Formula & Symmetry & System & Functional & Remark & Result & experiment \\
\hline
WTiRu2O8 & #35 & - & GGA-PBE & - & lattice constant a 6.706 Å; lattice constant b 6.781 Å; lattice constant c 5.740 Å & - \\
PdSe & P63/mmc & - & PW91 & doubtful & mean Fermi velocity 4.643 10⁵ m/s & - \\
ordered W0.8Mo0.2 & #69 & (010) surface, thickness t = 4.5 Å & GGA-PBE & - & density of states within about 0.2 eV of the Fermi level 1.066 states/eV per atom & - \\
Li2CdCl4 & Fd-3m & - & SevenNet-l3i5 (machine-learned potential) & - & formation energy -1.52 eV per atom & - \\
WTiMo2Te8 & Cm & - & optB88-vdW & - & density of states within about 0.4 eV of the Fermi level 0.398 states/eV per atom & - \\
Ti2NbAl9 & #12 & neutral Nb-on-Ti antisite (Nb_Ti), calculated in a cell of 36 atoms & r²SCAN & - & density of states within about 0.4 eV of the Fermi level 0.306 states/eV per atom & - \\
ordered GaP0.4As0.6 & #8 & (010) surface, thickness t = 3.9 Å & PBEsol+D3 & doubtful: it includes the strain energy of another functional's geometry & surface energy 0.77 J/m² & - \\
ordered In0.2Ga0.4Al0.4Sb & #160 & (11-20) surface, thickness t = 6.6 Å & r2SCAN0+D4 & doubtful: the step to a band edge, which was taken from another method's bands, may not hold here & electron affinity 4.32 eV & - \\
ordered Hf0.5Ti0.5N & #10 & - & GGA-PBEsol & - & formation energy -1.95 eV per atom & - \\
Ti2SiTe6 & C2/m & - & revPBE & - & density of states within about 0.2 eV of the Fermi level 0.461 states/eV per atom & - \\
L10 iron palladium & - & (110) surface, thickness t = 9.6 Å & GGA-PBE & - & mean distance to the nearest neighbour 2.615 Å; distance between the film's outermost nuclei 7.724 Å; shortest distance between two atoms 2.568 Å & - \\
cadmium chloride & #115 & - & PBEsol+D3(BJ) & - & volume 25.9 Å³ per atom & CdCl2 (R-3m): volume = 24.94 Å³/atom (diffraction) \\